{"formula": "CsMgBr3", "sg": "P63/mmc", "xc": "r2SCAN+rVV10", "net magnetization [μB per atom]": 0.00}
{"formula": "Ru2RaO6", "sg": "P-31m, #162", "xc": "DFT (r2SCAN)", "r²SCAN-calculated μ_0M_s [T]": 0.00}
{"formula": "UO3", "sg": "Cmmm", "xc": "DFT (r2SCAN)", "modulus of rigidity (G) [GPa]": 34, "E-modulus [GPa]": 90}
{"formula": "LaYO3", "sg": "R3c", "xc": "PBE0", "DFT-PBE0 energy gap E_g [eV]": 6.46}
{"formula": "PtIrCeB", "sg": "P3212, #153", "xc": "DFT (PBE)", "net magnetization [μB per atom]": 0.12}
{"formula": "TlCaBr3", "sg": "R3c", "xc": "HSE06 with spin-orbit coupling", "E_g (HSE06+SOC) [eV]": 4.59, "spin splitting at the top of the valence band with the HSE06 hybrid functional [meV]": 133, "spin splitting at the bottom of the conduction band with the HSE06 hybrid functional [meV]": 91, "Rashba spin-orbit coupling parameter at the bottom of the conduction band in HSE06 [eV Å]": 0.51, "proportion of conduction band edge spin polarization along one axis, HSE06 hybrid functional [%]": 80, "HSE06-calculated overall uniaxial share of spin polarisation at the conduction band edge [%]": 56}
{"formula": "α-bismuth tantalate", "experiment": "BiTaO4 (phase not stated): band gap = 2.6 eV, density = 9.149 g/cm³ (from XRD lattice parameters); BiTaO4 (P-1): band gap = 3.06 eV (powder, UV-vis diffuse reflectance)", "xc": "r2SCANh", "calculated minimum vertical gap between the valence and conduction bands [eV]": 4.40, "calculated SOC-corrected band gap [eV]": 4.10, "D_calc [g/cm³]": 9.12, "energy relative to the most stable decomposition products [meV per atom]": -37}
{"formula": "PaCCl", "sg": "P213, #198", "xc": "r2SCAN+rVV10", "D_calc [g/cm³]": 7.85, "energy relative to the most stable decomposition products [meV per atom]": 367, "atomization energy per atom [eV atom⁻¹]": 6.29}
{"formula": "VScGdB6", "sg": "Pmma, #51", "xc": "DFT (PBE)", "D_calc [g/cm³]": 5.80, "energy relative to the most stable decomposition products [meV per atom]": 15, "atomization energy per atom [eV atom⁻¹]": 6.35, "D(E_F) [per eV per atom]": 0.32}
{"formula": "C4H2S4", "sg": "P1", "xc": "HSE06+D3", "calculated E_gap [eV]": 1.17}
{"formula": "ZnVSiO4", "sg": "Cmcm", "xc": "r2SCAN+U", "formation enthalpy [eV atom⁻¹]": -2.45}
{"formula": "RbNaO", "sg": "P4/nmm", "xc": "DFT (PBE)", "mean atomic volume [Å^3/atom]": 18.8}
{"formula": "MnFeSiO4", "sg": "Cmc21", "xc": "hybrid DFT (HSE06)", "E_g (HSE06) [eV]": 2.79}
{"formula": "Tc2LaKO6", "sg": "Pmma, #51", "case": "transition: Néel", "xc": "PBE force theorem, mean field", "Néel temperature in the mean-field approximation (force theorem) [K]": 1114}
{"formula": "FeGaN2", "sg": "I-42d", "case": "double counting: following, kelvin: 600", "xc": "PBEsol+DMFT at 600 K", "DMFT magnetic-ion character of the band-edge states (lesser of the two edge values, 0 if there is no gap or a broad band defines it) [%]": 42}
{"formula": "Fe2Co2Sr5O11", "sg": "I4/mmm, #139", "xc": "r2SCAN+U", "formation enthalpy [eV atom⁻¹]": -2.31}
{"formula": "Nb2SrBa2O8", "sg": "P21/c, #14", "xc": "DFT (r2SCAN)", "D_calc [g/cm³]": 5.12, "energy relative to the most stable decomposition products [meV per atom]": 64, "atomization energy per atom [eV atom⁻¹]": 6.33}
{"formula": "Ni2NaF6", "sg": "C2, #5", "xc": "r2SCAN+rVV10", "net magnetization [μB per atom]": 0.00}
{"formula": "RhSbAs", "sg": "Pmn21, #31", "xc": "r2SCAN+rVV10", "formation enthalpy [eV atom⁻¹]": -0.49}
{"formula": "Al4Pt4Nd3", "sg": "Immm, #71", "xc": "DFT (PBE)", "remark": "4f moments left out", "net magnetization [μB per atom]": 0.00}
{"formula": "CsLi2Au2", "sg": "I4/mmm", "xc": "DFT (PBE)", "net magnetization [μB per atom]": 0.00}
{"formula": "MgScB", "sg": "P-3m1, #164", "xc": "DFT (r2SCAN)", "D_calc [g/cm³]": 2.66, "atomization energy per atom [eV atom⁻¹]": 4.42, "D(E_F) [per eV per atom]": 0.673}
{"formula": "Mn4Li5Sb4", "sg": "P4mm, #99", "xc": "DFT (r2SCAN)", "formation enthalpy [eV atom⁻¹]": -0.46}
{"formula": "CuBS2", "sg": "R-3m, #166", "xc": "r2SCANh", "net magnetization [μB per atom]": 0.00}